Computed values

## C (Fd-3m)
optB88-vdW results
average volume per atom: 5.9 Å³ per atom
experiment: volume 5.67 Å³/atom (283 K, diffraction)

## AuAgIn (F-43m)
RPBE results
DOS near EF (about ±0.2 eV): 0.427 states/eV per atom

## tetragonal YBi2O4Cl (P4/mmm, tetragonal), +2.25% biaxial strain in the (110) plane
DFT (PBEsol) results
total (electronic + ionic) dielectric constant: 30.4

## LiInO2 (R-3m)
LAK results
calculated electronic band gap: 3.14 eV
experiment: LiInO2 (tetragonal, I41/amd): band gap 4.0 eV (powder, UV-vis diffuse reflectance)

## Co3Sn2S2 (R-3m), no spin
DFT (PBE) results
a-axis length: 5.381 Å
c: 13.16 Å
crystallographic density Dx: 7.218 g/cc
mean nearest-neighbour distance: 2.315 Å
experiment: Co3Sn2S2 (R-3m): a = 5.367, c = 13.17 Å (powder XRD); Co3Sn2S2 (rhombohedral, R-3m): density 7.25 g/cm³ (298 K, calculated from X-ray cell)

## alpha-Sn (Fd-3m)
GFN1-xTB (tight binding) results
bulk modulus B: 59 GPa
experiment: bulk modulus 42.5 GPa (semiconducting form)

## monoclinic ordered W0.25Mo0.75O3 (Pm, monoclinic)
vdW-DF-C09 results
directional harmonic mean hole mass ⟨1/mh*⟩⁻¹: 1.740 mₑ

## orthorhombic LiCH3S3 (Pna2_1, orthorhombic)
MACE-MPA-0+D3(BJ) (machine-learned potential) results
average volume per atom: 17.1 Å³ per atom

## rhombohedral MgSiO3 (R32, rhombohedral)
LDA+U results
remark: doubtful
directional harmonic mean hole mass ⟨1/mh*⟩⁻¹: 2.683 mₑ

## hexagonal TiSi (P6_3/mmc, hexagonal)
DFT (PBEsol) results
heat of formation: -0.41 eV atom⁻¹
experiment: TiSi (Pnma): formation enthalpy -39.2 kcal/mol (298 K)

## monoclinic In3NP2 (Pm, monoclinic), -1.6% biaxial strain in the (001) plane
DFT (r2SCAN) results
out-of-plane strain ε⊥ for the (001) orientation: 0.956 %

## tetragonal ordered CuCoAs0.5Sb0.5 (P4mm, tetragonal), -0.75% uniaxial strain along [110]
SevenNet-l3i5 (machine-learned potential) results
average volume per atom: 14.4 Å³ per atom

## hexagonal ordered Ta0.5Nb0.5N (P-6m2, hexagonal)
DFT (PBEsol) results
remark: without LO-TO splitting
highest-frequency Γ mode without LO–TO splitting: 663 1/cm

## HfMoSeTe3 (P3m1), -1% biaxial strain in the (0001) plane
DFT (PBE) results
DOS near EF (about ±0.2 eV): 0.341 states/eV per atom

## SnSi3C2Ge2 (Pmm2), +3% biaxial strain in the (001) plane
DFT (r2SCAN) results
average volume per atom: 17.2 Å³ per atom

## MoSSe, two-dimensional (2D) nanosheet, +3% biaxial strain in its plane
GFN1-xTB (tight binding) results
directional harmonic mean hole mass ⟨1/mh*⟩⁻¹: 1.204 mₑ
strain energy: 17.16 meV per atom
mean in-plane 2D stress (positive = tensile): 2.728 N/m

## monoclinic ordered Mg0.4Zn0.6O (Cm, monoclinic)
DFT (LDA) results
average volume per atom: 11.5 Å³ per atom

## monoclinic HfPtS4 (P2/m, monoclinic), +1.6% uniaxial strain along [001], other dimensions held
GW (G0W0 from PBE) results
remark: doubtful: the step to a band edge, which was taken from another method's bands, may not hold here
calculated smallest valence-to-conduction band gap at the same k-point: 1.541 eV

## orthorhombic ZrO2 (Pbca, orthorhombic)
DFT (PBEsol) results
calculated smallest valence-to-conduction band gap at the same k-point: 3.809 eV
experiment: ZrO2 (monoclinic, P21/c): smallest direct gap 5.3 eV (electron energy loss spectroscopy)

## rhombohedral Ga3AgSn (R3m, rhombohedral)
DFT (PBEsol) results
heat of formation: 0.03 eV atom⁻¹

## A-type Y2O3, +3% biaxial strain in the (11-20) plane
DFT (PBEsol) results
a-axis length: 3.695 Å
c: 5.956 Å
crystallographic density Dx: 5.483 g/cc
mean nearest-neighbour distance: 2.262 Å
shortest Y–neighbor distance in the first coordination shell: 2.193 Å
distance from Y to its farthest first-shell neighbor: 2.667 Å
experiment: unstrained Y2O3 (cubic, Ia-3): density 5 g/cm³ (theoretical density, X-ray and pycnometer)

## trigonal BeCl2 (P3_121, trigonal)
DFT (PBE) results
crystallographic density Dx: 2.022 g/cc
mean nearest-neighbour distance: 2.044 Å
a-axis length: 5.862 Å
c: 6.615 Å
Cl-site bond length averaged over the 2 nearest neighbours: 2.052 Å
experiment: BeCl2 (phase not stated): density 1.899 g/cm³ (298 K)

## In2GaNAs2 (P3m1), at 4.5 GPa
DFT (PBE) results
average volume per atom: 21.8 Å³ per atom

## trigonal HfSe2 (P-3m1, trigonal), on the lattice of HfS2
rev-vdW-DF2 results
DOS near EF (about ±0.2 eV): 0.090 states/eV per atom
Hill shear modulus: 45.34 GPa
E_VRH: 113.5 GPa
C11: 158.6 GPa
C12: 41.59 GPa
C13: 40.15 GPa